Calculated properties

- PtPdS4 (P2/m): PET-MAD-S 1.6 (machine-learned potential) (remark: doubtful: it includes the strain energy of another functional's geometry) formation energy from the elements -0.35 eV per atom
- trigonal NbSSe (P-3m1, No. 164): LDA (remark: doubtful: it includes the strain energy of another functional's geometry) formation energy from the elements -1.06 eV per atom
- monoclinic ordered Ge1.5SnSi0.5N4 (Pm, No. 6): PET-OMat-S (machine-learned potential) formation energy from the elements -0.11 eV per atom
- rhombohedral ordered Ga0.5Al0.5P0.5Sb0.5 (R3m, No. 160): PET-OMAD-S (machine-learned potential) formation energy from the elements -0.26 eV per atom
- GeBi2Te4 (R3m): r2SCAN+rVV10 (remark: doubtful: it includes the strain energy of another functional's geometry) formation energy from the elements -0.18 eV per atom [measured: GeBi2Te4 (R-3m): formation enthalpy -149.8 kJ/mol (298 K, EMF)]
- orthorhombic HgCdMgTe3 (Imm2, No. 44): GGA-PBEsol formation energy from the elements -0.44 eV per atom
- rhombohedral Al2AsBi (R3m, No. 160): PET-MAD-S 1.6 (machine-learned potential) formation energy from the elements -0.23 eV per atom
- CoNiCu2 (Cm): AM05 (remark: doubtful: it includes the strain energy of another functional's geometry) formation energy from the elements 0.11 eV per atom
- 2H-TaS2 (P63/mmc): PET-OMat-S (machine-learned potential) (remark: doubtful: it includes the strain energy of another functional's geometry) formation energy from the elements -1.03 eV per atom [measured: formation enthalpy -354 kJ/mol (powder, Kubaschewski's thermochemical tables)]
- tetragonal Ti2HfN3 (I4/mmm, No. 139): GGA-PBEsol formation energy from the elements -1.94 eV per atom
- tetragonal ordered AlP0.4As0.6 (I-4m2, No. 119): r²SCAN formation energy from the elements -0.67 eV per atom
- monoclinic ordered K2Se2.5S0.5 (Cm, No. 8): PET-MAD-S 1.6 (machine-learned potential) formation energy from the elements -0.96 eV per atom
- trigonal InAl2F9 (P-3m1, No. 164): GGA-PBEsol formation energy from the elements -3.20 eV per atom
- monoclinic ordered Sc0.2In0.2Ga0.2Al0.4N (Cm, No. 8): AM05 (remark: doubtful: it includes the strain energy of another functional's geometry) formation energy from the elements -0.91 eV per atom
- orthorhombic SnIn3Ag3Cu (Pmm2, No. 25): GGA-PBE formation energy from the elements 0.02 eV per atom
- Sr-åkermanite (MgSr2Si2O7) (P-421m, No. 113): r²SCAN formation energy from the elements -3.29 eV per atom [measured: formation enthalpy -921.74 kcal/mol (298 K)]
- cubic AuRb (Pm-3m, No. 221): GGA-PBE formation energy from the elements -0.27 eV per atom
- rhombohedral PbCs4Cl6 (R-3c, No. 167): GGA-PBE formation energy from the elements -1.81 eV per atom
- trigonal AlGa5As5Sb (P3m1, No. 156): PET-OMat-S (machine-learned potential) formation energy from the elements -0.30 eV per atom
- ilmenite-type NbLiO3 (R-3, No. 148): GGA-PBE (remark: doubtful: it includes the strain energy of another functional's geometry) formation energy from the elements -2.53 eV per atom [measured: NbLiO3 (hexagonal, R3c): formation enthalpy -1365.2 kJ/mol, or -2.8299 eV/atom (298 K)]
- monoclinic Au4ZrLu (C2/m, No. 12): r²SCAN (remark: doubtful: it includes the strain energy of another functional's geometry) formation energy from the elements -0.80 eV per atom
- monoclinic LuYCl6 (C2, No. 5): vdW-DF-cx (remark: doubtful: it includes the strain energy of another functional's geometry) formation energy from the elements -2.55 eV per atom
- SnGeSb4Se8, sheet: MACE-MPA-0 (machine-learned potential) formation energy from the elements -0.27 eV per atom
- monoclinic PbSnGe2Se4 (Pm, No. 6): LDA formation energy from the elements -0.33 eV per atom